{"compound": "TlNbOBr4", "space_group": "C2", "method": "rVV10", "remark": "without LO-TO splitting", "highest phonon wavenumber at q = 0 (without LO–TO splitting) [cm⁻¹]": 645}
{"compound": "Li6As2O6SeS", "space_group": "R3, rhombohedral", "method": "PBEsol", "remark": "without LO-TO splitting", "highest phonon wavenumber at q = 0 (without LO–TO splitting) [cm⁻¹]": 1018}
{"compound": "Be3MgSeTe3", "space_group": "R3m, rhombohedral", "method": "PET-OMat-S (machine-learned potential)", "remark": "without LO-TO splitting", "highest phonon wavenumber at q = 0 (without LO–TO splitting) [cm⁻¹]": 527}
{"compound": "ZnSnO3 (zinc tin trioxide)", "space_group": "R32, rhombohedral", "method": "PBEsol", "remark": "without LO-TO splitting", "highest phonon wavenumber at q = 0 (without LO–TO splitting) [cm⁻¹]": 644}
{"compound": "SrCaAg4S4", "space_group": "C2/m", "system": "on the lattice of BaCaAg4S4", "method": "PBEsol", "remark": "without LO-TO splitting", "highest phonon wavenumber at q = 0 (without LO–TO splitting) [cm⁻¹]": 257}
{"compound": "ordered Sn0.25Ge0.75", "space_group": "R-3m, rhombohedral", "method": "r2SCAN", "remark": "without LO-TO splitting", "highest phonon wavenumber at q = 0 (without LO–TO splitting) [cm⁻¹]": 281}
{"compound": "ordered SnS0.2Te0.8", "space_group": "R-3m, rhombohedral", "method": "r2SCAN", "remark": "without LO-TO splitting", "highest phonon wavenumber at q = 0 (without LO–TO splitting) [cm⁻¹]": 182}
{"compound": "fergusonite lutetium orthoniobate", "method": "HSE06", "remark": "without LO-TO splitting", "highest phonon wavenumber at q = 0 (without LO–TO splitting) [cm⁻¹]": 832}
{"compound": "In7P6Sb", "space_group": "R3m", "system": "+4.5% shear strain between [1-100] and [11-20]", "method": "PET-OMAD-S (machine-learned potential)", "remark": "without LO-TO splitting", "highest phonon wavenumber at q = 0 (without LO–TO splitting) [cm⁻¹]": 325}
{"compound": "ZnAl2GeN4", "space_group": "Pm, monoclinic", "system": "fixed ZnAl2SnN4 cell", "method": "r2SCAN", "remark": "without LO-TO splitting", "highest phonon wavenumber at q = 0 (without LO–TO splitting) [cm⁻¹]": 750}
{"compound": "CuZn2GaTe4", "space_group": "I-42m, tetragonal", "system": "+1.6% biaxial strain in (100), no Poisson relaxation", "method": "PBEsol", "remark": "without LO-TO splitting", "highest phonon wavenumber at q = 0 (without LO–TO splitting) [cm⁻¹]": 191}
{"compound": "BiScO3 (bismuth scandium oxide)", "space_group": "R-3, rhombohedral", "method": "HSE06+D3(BJ)", "remark": "without LO-TO splitting", "highest phonon wavenumber at q = 0 (without LO–TO splitting) [cm⁻¹]": 602}
{"compound": "ScBiO4", "space_group": "C2/c", "system": "on the lattice of YBiO4", "method": "PET-OMat-S (machine-learned potential)", "remark": "without LO-TO splitting", "highest phonon wavenumber at q = 0 (without LO–TO splitting) [cm⁻¹]": 549}
{"compound": "KBaAs", "space_group": "P63/mmc, hexagonal", "method": "PET-OMat-S (machine-learned potential)", "remark": "without LO-TO splitting", "highest phonon wavenumber at q = 0 (without LO–TO splitting) [cm⁻¹]": 143}
{"compound": "NbMo2", "space_group": "Cmcm, orthorhombic", "system": "at p = 2 GPa", "method": "PBEsol", "remark": "without LO-TO splitting", "highest phonon wavenumber at q = 0 (without LO–TO splitting) [cm⁻¹]": 269}
{"compound": "Sc2CF2", "space_group": "P-3m1", "method": "PET-MAD-S 1.6 (machine-learned potential)", "remark": "without LO-TO splitting", "highest phonon wavenumber at q = 0 (without LO–TO splitting) [cm⁻¹]": 676}
{"compound": "h-boron nitride", "space_group": "P63/mmc, hexagonal", "system": "(0001) in-plane biaxial strain of +1.2%", "experiment": "unstrained BN (hexagonal layered (h-BN), P63/mmc): highest zone-centre phonon 1365 cm⁻¹ (powder, Raman spectroscopy)", "method": "r²SCAN+rVV10", "remark": "without LO-TO splitting", "highest phonon wavenumber at q = 0 (without LO–TO splitting) [cm⁻¹]": 1297}
{"compound": "SrGeTa2O8", "space_group": "C2/m, monoclinic", "system": "fixed SrGeV2O8 cell", "method": "PBEsol", "remark": "without LO-TO splitting", "highest phonon wavenumber at q = 0 (without LO–TO splitting) [cm⁻¹]": 917}
{"compound": "YZrSn", "space_group": "P4/nmm, tetragonal", "method": "HSE06", "remark": "without LO-TO splitting", "highest phonon wavenumber at q = 0 (without LO–TO splitting) [cm⁻¹]": 223}
{"compound": "Cu2Au2Ag", "space_group": "C2/c, monoclinic", "system": "(001) in-plane biaxial strain of -0.75%", "method": "r2SCAN", "remark": "without LO-TO splitting", "highest phonon wavenumber at q = 0 (without LO–TO splitting) [cm⁻¹]": 202}
{"compound": "A15 Ta3Au", "method": "SevenNet-l3i5 (machine-learned potential)", "remark": "without LO-TO splitting", "highest phonon wavenumber at q = 0 (without LO–TO splitting) [cm⁻¹]": 201}
{"compound": "HfTi2Zn3", "space_group": "P4/mmm", "method": "r2SCAN", "remark": "without LO-TO splitting", "highest phonon wavenumber at q = 0 (without LO–TO splitting) [cm⁻¹]": 249}
{"compound": "CsSiTe3", "space_group": "P-1", "method": "LDA", "remark": "doubtful: it relaxed to a cell whose proportions differ from the given one's by over 8%; without LO-TO splitting", "highest phonon wavenumber at q = 0 (without LO–TO splitting) [cm⁻¹]": 386}
{"compound": "Y2PtZn", "space_group": "P4/mmm", "method": "MACE-MPA-0 (machine-learned potential)", "remark": "without LO-TO splitting", "highest phonon wavenumber at q = 0 (without LO–TO splitting) [cm⁻¹]": 147}